DFT results

At the revPBE level, Ni2CoRuSi8 in #10 shows a computed E_gap of 0.00 eV.
According to HSE06@PBE, ordered Mg0.5Cd0.5GaAlO4 in #44 (+2% [100] uniaxial strain) has a computed E_gap of 4.39 eV.
According to GW (G₀W₀@PBE), Na3SbS4 in I-43m (-2% uniaxial strain along [111]) has a computed E_gap of 3.37 eV.
According to PBE, Co4LuB in #191 (nonmagnetic calculation) has a computed E_gap of 0.00 eV.
At the PBE level, Ta3ZrGe4 in #25 shows a computed E_gap of 0.00 eV.
According to r²SCAN+rVV10, ordered SrTi0.5Zr0.5O3 in #123 (lattice parameters set to Sr2HfZrO6 values) has a computed E_gap of 1.99 eV.
According to PBEsol+D3, AlInNSb in #156 has a computed E_gap of 0.00 eV.
At the HSE06@PBE level, Zn2CdTe3 in #8 (44% unlike-species pairs, Cm ordering) shows a computed E_gap of 1.55 eV.
According to HSE06, Ti2LaNaO6 in #225 has a computed E_gap of 3.22 eV.
According to PBE, rock-salt KCl in Fm-3m (-3.6% biaxial strain in the (001) plane, other dimensions held) has a computed E_gap of 5.28 eV. In the lab, unstrained KCl (Fm-3m) shows an optical gap of 7.8 eV (lowest absorption peak).
According to HSE06@PBE, PTaF8 in #65 (at a pressure of 1.5 GPa) has a computed E_gap of 3.82 eV.
According to WC, NaRbCO3 in #156 (-1.5% [0001] uniaxial strain) has a computed E_gap of 3.17 eV.
At the PBEsol level, Ga2O3 in #60 (under biaxial strain of +2.4% in the (001) plane) shows a computed E_gap of 1.96 eV. Experimentally, unstrained Ga2O3 (C2/m) has a band gap of 4.8 eV (approximate).
According to rSCAN, TiNbN2 in C2/m (+1.5% uniaxial strain along [010]) has a computed E_gap of 0.00 eV.
According to r2SCAN, InSc2YN4 in #12 has a computed E_gap of 1.33 eV.
According to LDA, Pd3Ag3Sn2 in Pmm2 (-0.8% biaxial strain in the (100) plane) has a computed E_gap of 0.00 eV.